DFT results

GeBi2Te4 (R3m, no. 160) (R3m ordering, 20% unlike pairs) was studied in GFN1-xTB (tight binding), where its average volume per atom equals 28 Å3/atom. In the lab, GeBi2Te4 (R-3m) shows a volume of 29.61 Å³/atom (diffraction).

the barium copper titanium sulfide BaCu2TiS4 (I222, no. 23) (at p = 3 GPa) was studied in SCAN, where its computed lowest direct bandgap equals 0.690 eV.

Within r2SCAN, the Nb-Mo-Ni compound Nb4Mo3Ni2 (P-3m1, no. 164) (-2.25% uniaxial deformation along [1-100]) is found to have an a of 4.368 Å, a lattice constant c of 8.361 Å, a ρ of 9.193 g/cm3, an average nearest-neighbor distance of 2.626 Å, a d_min(Nb–first shell) of 2.607 Å and a first-shell Nb bond distance (max.) of 3.206 Å.

C4H7BrINS2 (Cc) was studied in r2SCAN (remark: doubtful), where its hole effective mass (harmonic mean over directions) equals 2.740 m0.

the niobium tungsten molybdenum telluride NbW2MoTe8 (P3m1, no. 156) was studied in MS0, where its density of states within about 0.4 eV of the Fermi energy equals 0.326 states/eV per atom.

NiTe2 (nickel ditelluride) (P6_3/mmc, no. 194) was studied in vdW-DF3-opt2, where its density of states within about 0.2 eV of the Fermi energy equals 0.554 states/eV per atom.

the Zr-Nb-Pt compound ZrNb3Pt8 (Immm, no. 71) was studied in AM05, where its density of states within about 0.4 eV of the Fermi energy equals 0.428 states/eV per atom.

Sc4TiCd5 (P4/mmm) (-0.5% biaxial strain in the (110) plane) was studied in HISS, where its magnetic moment equals 0.1 Bohr magnetons per atom.

Within r2SCAN, SrMoS4 (I41/amd) is found to have an average volume per atom of 29 Å3/atom.

Within HSE06, MgZn3SeTe3 (Amm2) is found to have a computed lowest direct bandgap of 1.627 eV.

Within r2SCAN, the strontium bismuth selenide Sr4Bi2Se (I4/mmm, no. 139) is found to have a ΔH_f of -1.3 eV/atom.

the Hf-Fe-Al compound HfFe2Al (Fm-3m, no. 225) was studied in HSE06, where its magnetic moment equals 0.2 Bohr magnetons per atom.

ordered Hf0.5Ti0.5SnS4 (C2/m, no. 12) (biaxially strained by +3.6% in the (001) plane) was studied in HSE06, where its a equals 12.89 Å, its unit-cell edge length b equals 7.587 Å, its lattice constant c equals 7.126 Å, its ρ equals 4.177 g/cm3, its average nearest-neighbor distance equals 2.507 Å and its d_min(Ti–first shell) equals 2.450 Å.

α-titanium (P6_3/mmc, no. 194) (biaxially strained by -0.5% in the (11-20) plane) was studied in spline MEAM (force field), where its average volume per atom equals 17 Å3/atom. In the lab, unstrained Ti (P63/mmc) shows a volume of 17.66 Å³/atom (diffraction).

Within PBEsol, In4N2AsSb (P-4m2, no. 115) (+1% uniaxial deformation along [100]) is found to have an average volume per atom of 22 Å3/atom.

Within r2SCAN, B2NAs (Cm, no. 8) is found to have an average volume per atom of 10 Å3/atom.

Within PBEsol, tetragonal tungsten trioxide (P4/nmm, no. 129) (+1.5% [001]/[100] shear strain) is found to have a strain energy E_s of 0.583 meV atom⁻¹ and a σ_shear of 0.899 GPa.

Within PET-OMAD-S (machine-learned potential), the Pb-Cd-Bi compound Pb2CdBi2 (I4/mmm, no. 139) is found to have a ΔH_f of 0.2 eV/atom.

Mg3SSe2 (Immm, no. 71) was studied in HSE06, where its computed lowest direct bandgap equals 2.901 eV and its optical transition energy (median) equals 7.104 eV.

Within r2SCAN, Lu2NO (Imma) is found to have a ρ of 12.10 g/cm3, an average nearest-neighbor distance of 2.336 Å, an a of 6.652 Å, a unit-cell edge length b of 9.419 Å and a lattice constant c of 6.659 Å.

Within r2SCAN, CuSn2Sb3 (Cm) (+1% biaxial strain in the (001) plane) is found to have an average volume per atom of 32 Å3/atom.

Within HISS, C10H3Br2Cl2IN2 (P1) (at 2 GPa) is found to have a computed lowest direct bandgap of 4.266 eV and a hole effective mass (harmonic mean over directions) of 3.610 m0.

Within LAK, MgMnCu2N (P4/mmm) (remark: not the ground state) is found to have a magnetic moment of 0.6 Bohr magnetons per atom.

Within r2SCAN, MnB2 (manganese diboride) (R-3m, no. 166) is found to have a ΔH_f of -0.2 eV/atom. As measured, MnB2 (P6/mmm) has a formation enthalpy of -63.4 kJ/mol (at 298 K, by high-temperature solution calorimetry).

the W-Ru-Ni compound W2Ru7Ni (P3m1, no. 156) was studied in HSE06, where its computed electronic band gap equals 0.0 eV.

Within SG4, CuO (cupric oxide) (P4_2/mmc, no. 131) is found to have a density of states within about 0.2 eV of the Fermi energy of 0.549 states/eV per atom and an average Fermi velocity of 3.045 10⁵ m/s.

the Pd-Ag-Cu-In compound Pd3AgCu4In4 (P3m1, no. 156) was studied in PET-OMat-S (machine-learned potential), where its average volume per atom equals 16 Å3/atom.

Within GAM, the cadmium mercury selenide Cd2HgSe3 (Imm2, no. 44) is found to have an incompressibility of 36 GPa.

Within HSE06, K2PbF2I4 (I4/mmm, no. 139) is found to have an average electron effective mass of 0.41 m0.

Within PET-OMat-S (machine-learned potential), Al6Te2S (C2/m, no. 12) is found to have a lowest zone-centre optic mode frequency (negative when imaginary) of -68.27 cm⁻¹.

In2Ga3As2Bi3 (Imm2, no. 44) (biaxially strained by +0.75% in the (001) plane) was studied in PBEsol, where its average volume per atom equals 30 Å3/atom.

Within PBEsol, the strontium scandium oxide Sr3Sc2O7 (I4/mmm, no. 139) (biaxially strained by -0.75% in the (001) plane) is found to have a computed electronic band gap of 0.0 eV.